First-principles data

Compound & Symmetry & System & Method & Remark & Result & experiment \\
\hline
strontium nitride hydride (Sr2NH) & R-3m, #166 & (10-10) surface, film thickness 5.4 Å & WC & - & E_vac − E_VBM 2.22 eV & - \\
Al3Cu2 & P-3m1, #164 & Ge-on-Al substitution (6-fold site), 1 out of 18 & DFT-r2SCAN & - & near-Fermi-level density of states (DOS, window half-width ≈ 0.4 eV) 0.246 states/eV per atom & - \\
AgF6Fr2K & Fm-3m, #225 & neutral F self-interstitial, periodic cell with 30 atoms & DFT-r2SCAN & - & near-Fermi-level density of states (DOS, window half-width ≈ 0.4 eV) 0.639 states/eV per atom & - \\
CsNaTe & P4/nmm, #129 & (100) surface, film thickness 5.2 Å & DFT-r2SCAN & - & E_vac − E_VBM 3.05 eV & - \\
MnCu4In & P63mc & (10-10) surface, 8.4 Å film & HSE12 & doubtful: it includes the strain energy of another functional's geometry & surface formation energy 1.32 J/m² & - \\
Ba4Ca5Sr4 & I4/m, #87 & (100) surface, film thickness 14.8 Å & DFT-HSE06 & - & calculated energy band gap 0.00 eV & - \\
Mo5Nb6Rh & Immm, #71 & (001) surface, film thickness 20.3 Å & DFT (LDA) & - & near-Fermi-level density of states (DOS, window half-width ≈ 0.2 eV) 0.760 states/eV per atom & - \\
mercury monoxide (HgO) & C2, #5 & - & rev-vdW-DF2 & - & calculated energy band gap 1.08 eV & HgO (Pnma): band gap 1.9 eV (powder) \\